* C4H6N6O3 in C2/c, -2.4% biaxial strain in the (001) plane: rVV10 mean atomic volume 9.4 Å³/atom; vs experimental value: unstrained C4H6N6O3 (C2/c): volume 9.76 Å³/atom (100 K, diffraction)
* PuI$_{3}$ in P6$_{3}$/m, no. 176: SCAN+rVV10 magnetic moment per atom 1.25 μB/atom
* LiNiO$_{2}$ in C2/c, no. 15: r²SCAN theoretical density 4.540 g cm⁻³, ⟨d$_{NN}$⟩ 1.902 Å, a-axis lattice constant 10.04 Å, b-axis lattice constant 2.935 Å, lattice parameter c 4.898 Å, conventional-cell β 98.41 degrees; vs experimental value: LiNiO2 (layered, R-3m): density 4.7 g/cm³
* Sr$_{2}$Li$_{2}$CoO$_{2}$Se$_{2}$ in I4/mmm, no. 139: PBEsol near-Fermi-level density of states (DOS, window half-width ≈ 0.2 eV) 0.365 states/eV per atom, spin polarization near E$_{F}$ -80.54 %, maximum local spin moment 1.939 Bohr magnetons
* NbTaIr6 in P-6m2: LDA near-Fermi-level density of states (DOS, window half-width ≈ 0.2 eV) 0.386 states/eV per atom
* LaInWO6 in P312: PBEsol theoretical bandgap energy 2.65 eV
* BaAsTe2F in C2/m: LAK theoretical bandgap energy 0.29 eV
* Hg2Cd2S3Se in P4/mmm: HSE06 near-Fermi-level density of states (DOS, window half-width ≈ 0.2 eV) 0.128 states/eV per atom
* BaScB2O6 in R-3, +2% uniaxial strain along [1-100], other dimensions held: r²SCAN-L (remark: doubtful: the cell may not be fully relaxed) near-Fermi-level density of states (DOS, window half-width ≈ 0.2 eV) 0.541 states/eV per atom
* CsSnBr3 in P4/mbm, +1.5% biaxial strain in the (001) plane: HSE06 theoretical bandgap energy 1.24 eV
* Li2HgGeS3Se in Cc: PBEsol formation enthalpy -0.72 eV atom⁻¹
* Sc2Sn3 in Immm: optB86b-vdW (remark: doubtful: it includes the strain energy of another functional's geometry) formation enthalpy -0.48 eV atom⁻¹
* KTlBr$_{2}$ in R-3m, no. 166: r²SCAN bulk modulus B 18 GPa
* beta-ZrSi in Cmcm, -3% uniaxial strain along [001]: r²SCAN longest Si–neighbour distance in the first coordination sphere 2.945 Å, mean lateral strain ε$_{lat}$ 0.902 %
* BaRu$_{3}$Ni$_{2}$ in P6/mmm, no. 191: HSE06 near-Fermi-level density of states (DOS, window half-width ≈ 0.2 eV) 0.745 states/eV per atom
* MoSi in P213: r²SCAN bulk modulus B 224 GPa
* PdRuSi$_{2}$ in P4mm, no. 99: MACE-MPA-0 (machine-learned potential) elastic tensor component C$_{11}$ 174.7 GPa, elastic tensor component C$_{12}$ 178.0 GPa, elastic tensor component C$_{13}$ 120.3 GPa, elastic tensor component C$_{33}$ 322.4 GPa, elastic tensor component C$_{44}$ 89.04 GPa
* MnS$_{2}$ in P-3m1, no. 164, (0001) in-plane biaxial strain of +3.6%: rev-vdW-DF2 perpendicular strain ε$_{⊥}$ along the (0001) normal -2.800 %
* C$_{12}$H$_{24}$N$_{2}$Se$_{2}$ in P-1, no. 2: evGW@r²SCAN theoretical bandgap energy 4.65 eV
* Zr$_{3}$Bi$_{2}$Ga in Cmcm, no. 63: HSEsol theoretical bandgap energy 0.00 eV
* Mg$_{3}$Cu$_{4}$Al in I4/mmm, no. 139: PET-OMat-S (machine-learned potential) mean atomic volume 14.8 Å³/atom
* AlB$_{4}$Sb$_{3}$As$_{2}$ in R3m, no. 160, +2.25% [11-20] uniaxial strain, lateral dimensions fixed: PBEsol theoretical bandgap energy 0.00 eV
* Y$_{3}$ScO$_{6}$ in R3, no. 146, +1.6% [0001] uniaxial strain: HSE06 theoretical minimum direct energy gap 6.457 eV, E$_{strain}$ 1.689 meV/atom, uniaxial stress σ (positive in tension) 2.490 GPa
* Ru$_{2}$Cu$_{7}$Al$_{3}$ in I-4m2, no. 119, (001) in-plane biaxial strain of +1%: r²SCAN a-axis lattice constant 3.723 Å, lattice parameter c 21.66 Å, theoretical density 8.053 g cm⁻³, ⟨d$_{NN}$⟩ 2.559 Å, distance from copper to the closest atom in its first coordination shell 2.525 Å, longest Cu–neighbour distance in the first coordination sphere 2.669 Å